Simulation summary

SbBi3 (Im-3m, no. 229) / r2SCAN meta-GGA / reflectance at 589 nm 97.01 % / n(589 nm) 0.233 / optical constant k at λ = 589 nm 5.447 / n(193 nm) 2.095 / optical constant k at λ = 193 nm 2.019
GaInSbAs (Pmm2, no. 25) / TPSS / reflectance at 589 nm 39.62 % / n(589 nm) 3.740 / optical constant k at λ = 589 nm 1.519 / n(193 nm) 0.832 / optical constant k at λ = 193 nm 2.188
Ti3Fe4Sn (P4/mmm, no. 123) / AM05 / reflectance at 589 nm 59.13 % / n(589 nm) 4.625 / optical constant k at λ = 589 nm 3.691 / n(193 nm) 1.269 / optical constant k at λ = 193 nm 2.395
corundum-type Ga2O3 / HSE06+BSE / reflectance at 589 nm 12.53 % / n(589 nm) 2.096; vs measured: Ga2O3 (R-3c): refractive index = 2.01 (film, 269 nm, at 633 nm, spectroscopic ellipsometry)
Pd12AuSn3 (P4/mmm) / r2SCAN meta-GGA / reflectance at 589 nm 62.85 % / n(589 nm) 2.784 / optical constant k at λ = 589 nm 3.957 / optical constant k at λ = 193 nm 1.595
BaSr3O8 (Pmm2), +3.38% shear strain between [001] and [100] / HSE06 hybrid DFT / reflectance at 589 nm 6.038 % / n(589 nm) 1.652 / optical constant k at λ = 589 nm 0.000 / n(193 nm) 1.808 / optical constant k at λ = 193 nm 0.166
AuSbAs (P2_13, no. 198), under 1 GPa / DFT (PBEsol) / reflectance at 589 nm 62.55 % / n(589 nm) 3.793 / optical constant k at λ = 589 nm 4.188 / n(193 nm) 1.099 / optical constant k at λ = 193 nm 2.052
ZrGa2-type TiAl2, applied [001]–[010] shear of +4.5% / v2-sregTM / reflectance at 589 nm 56.15 % / n(589 nm) 3.142 / optical constant k at λ = 589 nm 3.392 / n(193 nm) 1.202 / optical constant k at λ = 193 nm 3.143
MgZnGa2Al2O8 (Imm2, no. 44), under biaxial strain of -1.5% in the (001) plane, other dimensions fixed / G0W0+BSE / reflectance at 589 nm 8.846 % / n(589 nm) 1.847
CuPtCo2O4 (P2/m, no. 10) / r2SCAN meta-GGA / reflectance at 589 nm 40.31 % / n(589 nm) 3.072 / n(193 nm) 1.628
MgIn2Te4 (I422), at 4 GPa / r2SCAN meta-GGA / reflectance at 589 nm 41.15 % / n(589 nm) 4.236 / optical constant k at λ = 589 nm 1.174 / n(193 nm) 1.288 / optical constant k at λ = 193 nm 2.300
Ru3Co2Al5 (R-3m, no. 166), under 6 GPa / DFT (PBEsol) / reflectance at 589 nm 47.67 % / n(589 nm) 2.969 / optical constant k at λ = 589 nm 2.635 / n(193 nm) 2.599 / optical constant k at λ = 193 nm 1.671